Simulation summary

Calculations on tetragonal gold nickel oxide AuNiO2 (No. 115) with PET-OMat-S (machine-learned potential) yield a lowest optical phonon at the zone centre (negative if imaginary) of 27.92 cm⁻¹.

With vdW-DF-cx, we obtain for Ta2TiCo9 (P-3m1) (+1.2% uniaxial strain along [0001]) a density of states within about 0.4 eV of the Fermi level of 1.238 states/eV per atom.

With DFT (PBE), we obtain for trigonal barium strontium zirconium oxide BaSr2Zr3O9 (No. 164) a volume of 15 Å³ per atom.

With DFT (r2SCAN), we obtain for CrPtAs (P-62m) (remark: doubtful) a density of states within about 0.2 eV of the Fermi level of 0.245 states/eV per atom and a spin polarisation near the Fermi level of -3.86 %.

With PET-OMat-S (machine-learned potential), we obtain for monoclinic intermetallic CoPd2Fe (No. 10) a bulk modulus of 163 GPa.

When MnNi3 (Pm-3m) is measured, the volume is 11.60 Å³/atom (diffraction). With MEAM (force field), we obtain for L12 MnNi3 (Pm-3m) a volume of 11 Å³ per atom.

Calculations on TaNbCN (Pmm2) with DFT (PBEsol) yield a density of states within about 0.2 eV of the Fermi level of 0.527 states/eV per atom.

With DFT (r2SCAN), we obtain for ZnSnO2 (Pm) (at 8 GPa) a volume of 13 Å³ per atom.

With r2SCAN+D3(BJ), we obtain for 1T-SnSSe a volume of 25 Å³ per atom.

With HSEsol, we obtain for tetragonal NaBaHfBiO6 (No. 129) a calculated band gap of 3.0 eV.

With HSE06@PBE, we obtain for SnPtS4 (P2/m) (+1% biaxial strain in the (001) plane) a calculated smallest direct gap of 1.743 eV.

Calculations on rhombohedral sodium hydrogen difluoride (No. 166) (-2.4% uniaxial strain along [0001]) with DFT (PBEsol) yield a mean transverse strain of 1.100 %.

Calculations on LiCo2GaO4 (C2/m) (at 4 GPa) with DFT (PBEsol) yield a longest distance from Ga to its first shell of neighbours of 2.095 Å and a change in volume of -3.596 %.

With rigid-ion Morse (force field), we obtain for Zr3GeO8 (I-42m) (-1% uniaxial strain along [110]) an energy relative to the unstrained cell of 0.676 meV/atom and a uniaxial stress, positive in tension of -1.974 GPa.

Measurements on unstrained TiN (Fm-3m) find a volume of 9.49 Å³/atom (diffraction). Calculations on titanium mononitride (-1.5% biaxial strain in the (001) plane) with PET-OMAD-S (machine-learned potential) yield a volume of 9 Å³ per atom.

Calculations on tetragonal lead zinc selenide PbZn4Se5 (No. 139) (at 3 GPa) with DFT (PBE) yield a lattice constant a of 3.938 Å, a lattice constant c of 26.87 Å, a density of 6.882 g/cm³ and a mean distance to the nearest neighbour of 2.602 Å.

Calculations on monoclinic Zn4Hg2SeSTe4 (No. 5) with DFT (r2SCAN) yield a mean electron effective mass of 0.07 electron masses.

With DFT (r2SCAN), we obtain for hexagonal intermetallic MgAuGa (No. 189) (+1% biaxial strain in the (11-20) plane) a density of states within about 0.2 eV of the Fermi level of 0.283 states/eV per atom, an energy relative to the unstrained cell of 1.537 meV/atom and a mean in-plane stress, positive in tension of 1.452 GPa.

Calculations on InGa2As3 (I-4m2) (+0.8% biaxial strain in the (001) plane) with CHGNet 0.3.0 (machine-learned potential) (remark: without LO-TO splitting) yield a highest zone-center phonon frequency of 180 cm⁻¹.

Calculations on trigonal ordered CuIn0.5Ga0.5O2 (No. 164) with DFT (r2SCAN) (remark: doubtful) yield a hole mass (harmonic mean over directions) of 3.064 m_e.

Calculations on YAlN2 (P4/mmm) (on the lattice of ScAlN2) with SCAN yield a lowest optical phonon at the zone centre (negative if imaginary) of -379.3 cm⁻¹.

Calculations on monoclinic ordered Cd0.5Hg0.5WO4 (No. 3) with PBE0@PBE yield a calculated smallest direct gap of 4.852 eV.

Measurements on ZnO (P63mc) find a band gap of 3.35 eV (300 K). With GW (G0W0@PBE), we obtain for zinc(II) oxide a calculated smallest direct gap of 1.892 eV.

With GFN1-xTB (tight binding), we obtain for trigonal Al3P2As (No. 156) a volume of 21 Å³ per atom.